Computed values

Formula  Symmetry  System  Theory  Remark  Result  experiment
SiGe  Pmma  Bi substituting for Ge (next to 2 Ge and 2 Si), 1 in 16  DFT-PBEsol  doubtful: it includes the strain energy of another functional's geometry  substitutional energy 1.39 eV  -
cubic YScF₆  Fm3̄m  Ti atom occupying an Y lattice site (TiY), 1/4 substitution  revPBE  -  total spin magnetic moment of the cell 1 μ_B; maximum atom-resolved spin moment 0.878 μ_B  -
orthorhombic AgCuS (silver copper sulfide)  Pnma  P atom occupying a S lattice site (PS), with 25% phosphorus  DFT-PBEsol  -  lattice parameter a 8.101 Å; unit-cell parameter b 3.773 Å; lattice constant c 6.830 Å; average bond length at the dopant site (5 nearest neighbors) 2.322 Å; ΔV_atom/V_atom 2.393 %  -
Ga2SeS  P3m1  sheet, 4 layers  PBE+D3(BJ)  doubtful  valence band maximum below the vacuum level 5.86 eV  -
Zn2SeS  P-4m2  -  rev-vdW-DF2  -  cell volume per atom 21.7 Å³/atom  -
Bi3SbTa4Se16  -  sheet  WC  -  average DOS within approximately ±0.4 eV of the Fermi level 0.297 states/eV per atom  -
orthorhombic PtPdNi₂  Pmmm  -  MACE-MPA-0 (machine-learned potential)  -  enthalpy of formation -0.04 eV/atom  -
monoclinic Mg₂GeSnN₄  Pc  -  DFT-PBEsol  -  average electron effective mass 0.20 m_0  -
stumpflite (PtSb)  -  (112̄0) surface, film 4.2 angstroms in thickness  DFT-PBE  -  specific surface energy 0.37 J/m^2  -
rhombohedral Cd₂I₃Cl  R3̄m  two-dimensional structure, 3 layers thick  PBE+D3(BJ)  -  valence band maximum below the vacuum level 6.30 eV  -
GaSb (gallium antimonide)  -  thin film exposing the (110) face, ca. 9 Å thick, outermost antimony exchanged for phosphorus  DFT (LDA)  -  electron affinity 4.83 eV  -
Ga2NAs  P3m1  (11-20) surface, 3.6 Å film  PET-OMat-S (machine-learned potential)  -  specific surface energy 0.01 J/m^2  -
monoclinic AlIn₅As₆  Cm  -  RPBE  doubtful: so small a gap may close between the k-points  theoretical VBM–CBM gap 0.09 eV  -
tetragonal HfZrN₂(110) surface  P4/mmm  film 4.6 angstroms in thickness  DFT-PBE  -  ⟨d_NN⟩ 2.219 Å; geometric slab thickness excluding atomic radii 2.379 Å; minimum atomic pair distance r_min 2.181 Å  -
monoclinic ScAlN₂(010) surface  C2/m  film 7.6 angstroms in thickness  DFT-HSE06  -  valence band maximum below the vacuum level 4.38 eV  -
infinite-layer CaCuO₂  -  Bi atom occupying a Cu lattice site (BiCu), 1/8 substitution  DFT-PBEsol  -  average DOS within approximately ±0.4 eV of the Fermi level 0.162 states/eV per atom  -
orthorhombic Mo₂S₃Se  Pmm2  Sb atom occupying a Se lattice site (SbSe), 1/4 substitution  DFT-HSE06  -  theoretical width of the largest electronic gap close to E_F 0.828 eV; theoretical electronic gap between occupied and empty levels 0.000 eV  Mo2S3Se (alloy, P63/mmc): optical gap = 1.79 eV (1 layer, photoluminescence)
trigonal Cu₅Zn(101̄0) surface  P3̄m1  film 6.6 angstroms in thickness  BLYP  doubtful: it includes the strain energy of another functional's geometry  specific surface energy 1.08 J/m^2  -
trigonal GaAlNP(112̄0) surface  P3m1  film 3.5 angstroms in thickness  DFT (LDA)  doubtful: it includes the strain energy of another functional's geometry  specific surface energy 0.57 J/m^2  -
rhombohedral InAlS₃  R32  -  DFT-PBEsol  -  B_0 92 GPa  -
hexagonal cesium magnesium trichloride(112̄0) surface  -  film 7.4 angstroms in thickness  PET-OMAD-S (machine-learned potential)  -  specific surface energy 0.14 J/m^2  -
hcp palladium(0001) surface  P6₃/mmc  film 13.7 angstroms in thickness  DFT-PBEsol  -  ⟨d_NN⟩ 2.719 Å; geometric slab thickness excluding atomic radii 11.37 Å; minimum atomic pair distance r_min 2.719 Å  -
rhombohedral InGaS₃  R3c  neutral Ga vacancy (VGa), 30-atom simulation cell  DFT-PBE  -  avg. 1NN radial relaxation around the defect (+ outward, − inward) 0.054 Å; largest host-atom relaxation distance 0.199 Å  -
hexagonal ScH₂Cl(112̄0) surface  P6/mmm  film 5.4 angstroms in thickness  DFT-PBE  -  electron affinity 4.08 eV  -